First-principles data

## PdSnF6 (space group I4/m), transition: Néel
r2SCAN linear response, Monte Carlo results
antiferromagnetic ordering temperature T_N from linear-response exchange parameters: 47 K

## MgVCl4 (space group P2/m)
r2SCAN linear response, Monte Carlo results
antiferromagnetic ordering temperature T_N from linear-response exchange parameters: 227 K

## RbFeO2 (space group I-42d)
r2SCAN linear response, Monte Carlo results
antiferromagnetic ordering temperature T_N from linear-response exchange parameters: 1025 K

## La2NiO4 (space group I4/mmm)
r2SCAN linear response, Monte Carlo results
antiferromagnetic ordering temperature T_N from linear-response exchange parameters: 271 K
experiment: La2NiO4 (Cmce): Néel temperature 320 K (roughly, in a field of 1 T, by SQUID magnetometry, on a single crystal)

## KRuO3 (space group R-3), transition: Néel
r2SCAN linear response, Monte Carlo results
antiferromagnetic ordering temperature T_N from linear-response exchange parameters: 389 K

## copper monoxide (CuO) (space group I4/mmm)
r2SCAN linear response, Monte Carlo results
antiferromagnetic ordering temperature T_N from linear-response exchange parameters: 262 K
experiment: CuO (C2/c): Néel temperature 230 K (by magnetic susceptibility, on a polycrystal)

## Sr2GeTcO6 (space group P4/mmm)
r2SCAN linear response, Monte Carlo results
antiferromagnetic ordering temperature T_N from linear-response exchange parameters: 584 K

## K2NiPtF6 (space group P4/m), transition: Néel
PBE linear response, Monte Carlo results
antiferromagnetic ordering temperature T_N from linear-response exchange parameters: 560 K

## Li2TcO3 (space group C2/m)
r2SCAN linear response, Monte Carlo results
antiferromagnetic ordering temperature T_N from linear-response exchange parameters: 453 K

## V5O6 (space group P-1)
r2SCAN linear response, Monte Carlo results
antiferromagnetic ordering temperature T_N from linear-response exchange parameters: 469 K

## sodium ferrite (NaFeO2) (space group P3121), transition: Néel
r2SCAN linear response, Monte Carlo results
antiferromagnetic ordering temperature T_N from linear-response exchange parameters: 1058 K
experiment: NaFeO2 (β, orthorhombic, Pna21): Néel temperature 723 K

## La3NdFe4O12 (space group Pm)
r2SCAN linear response, Monte Carlo results
antiferromagnetic ordering temperature T_N from linear-response exchange parameters: 656 K